Task: estimate the DFT (PBEsol) result for ordered Mg1.75Cd0.25Si (P-43m) (applied [110]–[001] shear of +0.75%).
Answer: E(ε) − E(0) 0.141 meV per atom and τ 0.299 GPa

Task: estimate the DFT (PBEsol) result for CrMg6 (Fm-3m) (remark: not the ground state; doubtful).
Answer: degree of spin polarisation around E_F -41.95 %

Task: estimate the HLE17 result for Sr2MnBr6 (R-3) (at the lattice parameters of Ca2MnBr6).
Answer: max. atomic spin moment m_s 4.583 μB

Task: estimate the DFT (PBEsol) result for InAlNSb (P3m1).
Answer: volume 21.4 Å^3/atom

Task: estimate the Stillinger-Weber (force field) result for Cd3HgSeS3 (Imm2).
Answer: Voigt–Reuss–Hill shear modulus 34.25 GPa, E_Hill 86.38 GPa, highest Gamma-point phonon wavenumber of the calculated cell 367.6 cm⁻¹, ΔE vs. Amm2 order -2.352 meV per atom, Poisson's ratio (Hill) 0.261 and longitudinal wave velocity of the polycrystalline aggregate 4.281 km s⁻¹

Q: What does DFT (PBEsol) give for SrNi2O3 (Cmmm) (remark: doubtful)?
A: The net spin moment is 0.13 Bohr magnetons per atom.

Q: What does DFT (PBEsol) give for BaMn2Ge2 (I4/mmm) (+2% equibiaxial strain in (001), other strain components zero)?
A: The electronic density of states near the Fermi level (within about 0.2 eV) is 0.661 states/eV per atom, the degree of spin polarisation around E_F is -39.92 %, the max. atomic spin moment m_s is 2.311 μB, the magneto-crystalline anisotropy energy per atom (positive values indicate an easy axis) is 0.350 meV per atom, the K_u is 2.668 MJ/m³ and the M_orb for the most magnetic atomic species is 0.029 μB.
When unstrained BaMn2Ge2 (I4/mmm) is measured, the ordered moment is 3.66 μB (for Mn, 2 K, neutron powder diffraction).

Q: What does r2SCAN+D3(BJ) give for C10H6B2F4N4 (C2/m)?
A: The CBM effective mass is 3.48 m_0.

Task: estimate the HSE12s result for InAlPSb (P21/m) (-2% biaxial strain in the (001) plane) (remark: doubtful).
Answer: E(ε) − E(0) 6.795 meV per atom

Task: estimate the r2SCAN+D3(BJ) result for GaSeCl (Pmmn).
Answer: volume 22.3 Å^3/atom

Task: estimate the hybrid DFT (HSE06) result for Y3CoAl3Si2 (P-62m) (applied [0001]–[1-100] shear of +1.5%).
Answer: theoretical VBM–CBM gap 0.00 eV

Task: estimate the DFT (PBEsol) result for Ag5Cu3 (Amm2) (+1.6% axial strain in the [010] direction).
Answer: electronic density of states near the Fermi level (within about 0.2 eV) 0.261 states/eV per atom and uniaxial stress (tension positive) 1.282 GPa